Calculated properties

| Crystal | Symmetry | Case | Method | Remark | Result | lab value |
|---|---|---|---|---|---|---|
| NaCdSbS3 | C2/c, monoclinic | - | HSE06 | - | lattice parameter along the a axis 8.267 angstrom; b 8.394 angstrom; unit-cell edge length c 17.09 angstrom; mass density 4.066 g/cm³; average distance from each atom to its closest neighbor 2.543 angstrom; cell angle beta (conventional cell) 103.2 deg | a = 8.133, b = 8.13, c = 17.26 Å (crystal structure refinement, on the paper's own axes); NaCdSbS3 (monoclinic): density 4.23 g/cm³ (X-ray density) |
| MgRuAs | P4/nmm, tetragonal | Mn-for-Ru substitution (Mn_Ru), 1 of 8 replaced | r2SCAN | - | lattice parameter along the a axis 4.101 angstrom; unit-cell edge length c 6.037 angstrom; avg. dopant–NN distance (12 neighbors) 2.737 angstrom; change in cell volume per atom -0.314 % | - |
| BaGe2P2 | P42mc, tetragonal | Ca-for-Ba substitution (Ca_Ba) (14-fold site), 1 of 8 replaced | r2SCAN | - | lattice parameter along the a axis 7.634 angstrom; unit-cell edge length c 8.504 angstrom; avg. dopant–NN distance (14 neighbors) 3.523 angstrom; change in cell volume per atom -1.093 % | - |
| Sc6AlN7 | Immm | Hf substituting for Sc (site 2 of 3), 16.7% Hf | r2SCAN | - | lattice parameter along the a axis 3.139 angstrom; b 4.460 angstrom; unit-cell edge length c 21.99 angstrom; avg. dopant–NN distance (6 neighbors) 2.228 angstrom; change in cell volume per atom 0.216 % | - |
| PbTi3O7 | P21/m, monoclinic | In-for-Pb substitution (In_Pb), 1 of 4 replaced | r2SCAN | - | lattice parameter along the a axis 6.575 angstrom; b 3.774 angstrom; unit-cell edge length c 10.77 angstrom; avg. dopant–NN distance (5 neighbors) 2.159 angstrom; change in cell volume per atom -0.984 % | - |
| HfSb2 | I4/mcm, tetragonal | - | r2SCAN | - | lattice parameter along the a axis 6.812 angstrom; unit-cell edge length c 6.179 angstrom; mass density 9.777 g/cm³; average distance from each atom to its closest neighbor 2.904 angstrom; shortest nearest-neighbor distance 2.843 angstrom | - |
| Sr2Ir3Rh | R-3m, rhombohedral | - | r2SCAN | - | lattice parameter along the a axis 5.395 angstrom; unit-cell edge length c 13.62 angstrom; mass density 12.40 g/cm³; average distance from each atom to its closest neighbor 2.863 angstrom; mean nearest-neighbour (NN) distance of strontium for a coordination number of 16 3.231 angstrom | - |
| Y3ScO6 | R-3, rhombohedral | Zn-for-Sc substitution (Zn_Sc) (site 1 of 2), 1 of 4 replaced | r2SCAN | - | lattice parameter along the a axis 9.465 angstrom; unit-cell edge length c 10.82 angstrom; avg. dopant–NN distance (6 neighbors) 2.078 angstrom; change in cell volume per atom -0.795 % | - |
| alpha-NiS | P63/mmc, hexagonal | P-for-S substitution (P_S), doped with 16.7% phosphorus and biaxially strained by -1.5% in the (0001) plane | PBEsol | - | lattice parameter along the a axis 3.355 angstrom; unit-cell edge length c 5.175 angstrom; avg. dopant–NN distance (6 neighbors) 2.244 angstrom; change in cell volume per atom 0.404 % | - |
| Bi2Sb2SeTe5 | C2/m | - | rVV10 | - | lattice parameter along the a axis 7.587 angstrom; b 4.404 angstrom; unit-cell edge length c 20.56 angstrom | - |
| Mg4AuCu2Ga | C2/m, monoclinic | - | PBEsol | - | lattice parameter along the a axis 7.845 angstrom; b 4.522 angstrom; unit-cell edge length c 7.834 angstrom; mass density 6.226 g/cm³; average distance from each atom to its closest neighbor 2.748 angstrom; mean nearest-neighbour (NN) distance of gallium for a coordination number of 8 2.790 angstrom | - |
| Ta2CoSi2 | C2/m, monoclinic | - | r2SCAN | - | lattice parameter along the a axis 9.603 angstrom; b 3.660 angstrom; unit-cell edge length c 9.021 angstrom | - |
| Sr2IrPt3Ga4 | P-4m2, tetragonal | - | r2SCAN | - | lattice parameter along the a axis 4.321 angstrom; unit-cell edge length c 10.40 angstrom | - |
| LuCuZnAs2 | P3m1, trigonal | - | r2SCAN | - | lattice parameter along the a axis 4.053 angstrom; unit-cell edge length c 6.645 angstrom | - |
| La2Zn5Sn | P21/m, monoclinic | - | r2SCAN | - | lattice parameter along the a axis 4.540 angstrom; b 9.099 angstrom; unit-cell edge length c 8.663 angstrom | - |
| Pb6S5 | C2/m | Ga substituting for Pb (site 2 of 2), 1 in 18 | r2SCAN | doubtful: the cells may differ in a second way, such as a distortion that only some of them made, so their differences needn't come from the stated change | lattice parameter along the a axis 7.148 angstrom; b 12.48 angstrom; unit-cell edge length c 7.257 angstrom; avg. dopant–NN distance (5 neighbors) 2.917 angstrom; change in cell volume per atom -0.499 % | - |
| Ba8V7O22 | R-3m, rhombohedral | - | r2SCAN | - | lattice parameter along the a axis 5.776 angstrom; unit-cell edge length c 57.45 angstrom | a = 5.784, c = 57.074 Å (diffraction) |
| Ru6Pt | R-3m, rhombohedral | - | r2SCAN | - | lattice parameter along the a axis 2.688 angstrom; unit-cell edge length c 46.31 angstrom; mass density 13.78 g/cm³; average distance from each atom to its closest neighbor 2.646 angstrom; shortest nearest-neighbor distance 2.620 angstrom | - |
| hexagonal GaTe | P63/mmc | Ta substituting for Te, 1 in 16 | r²SCAN+D3(BJ) | - | lattice parameter along the a axis 4.054 angstrom; unit-cell edge length c 16.05 angstrom; avg. dopant–NN distance (3 neighbors) 2.666 angstrom; change in cell volume per atom -6.286 % | - |
| CaPd7 | Fm-3m, cubic | Au-for-Pd substitution (Au_Pd) (next to 12 Pd), 1 of 28 replaced | r2SCAN | - | lattice parameter along the a axis 7.977 angstrom; avg. dopant–NN distance (12 neighbors) 2.839 angstrom; change in cell volume per atom 0.494 % | - |
| SnTeS4 | Pmn21, orthorhombic | Ga-for-Te substitution (Ga_Te), 1 of 4 replaced | r²SCAN+D3(BJ) | - | lattice parameter along the a axis 3.667 angstrom; b 6.367 angstrom; unit-cell edge length c 11.88 angstrom; avg. dopant–NN distance (6 neighbors) 2.499 angstrom; change in cell volume per atom -3.285 % | - |
| Sc5Ge3 | P63/mcm | - | r2SCAN | - | lattice parameter along the a axis 7.944 angstrom; unit-cell edge length c 5.908 angstrom | a = 7.94, c = 5.88 Å (hexagonal) |
| Cs5Br3I2 | C2/m, monoclinic | - | HSE06 | - | lattice parameter along the a axis 19.00 angstrom; b 5.227 angstrom; unit-cell edge length c 13.62 angstrom | - |
| RbFe2Te3 | C2221 | Mn substituting for Fe, 1 in 8 | r2SCAN | - | lattice parameter along the a axis 10.35 angstrom; b 12.77 angstrom; unit-cell edge length c 6.066 angstrom; avg. dopant–NN distance (7 neighbors) 2.821 angstrom; change in cell volume per atom 1.057 % | - |